Simulation summary

We ran QSGW on CaNiF6 (R-3) and found that its QSGW direct band gap is 7.65 eV. We ran QSGW on CdGeP2 chalcopyrite and found that its QSGW direct band gap is 1.84 eV. In experiments on CdGeP2 (I-42d), the band gap is 1.72 eV (chalcopyrite, 298 K, direct). We ran QSGW on InVO4-III and found that its QSGW direct band gap is 6.39 eV. When MgZn3Te4 (I-42m) is calculated with QSGW, the QSGW direct band gap is 3.18 eV. In the lab, MgZn3Te4 (alloy, F-43m) shows a band gap of 2.4 eV (UV-vis-NIR transmittance). We ran QSGW on Mg2ZnP2 (P3m1) and found that its QSGW direct band gap is 2.57 eV. We ran QSGW on BaCa2(AsO4)2 (R-3) and found that its QSGW direct band gap is 8.62 eV. We ran QSGW on sulvanite-type Cu3VTe4 (P-43m) and found that its QSGW direct band gap is 1.25 eV.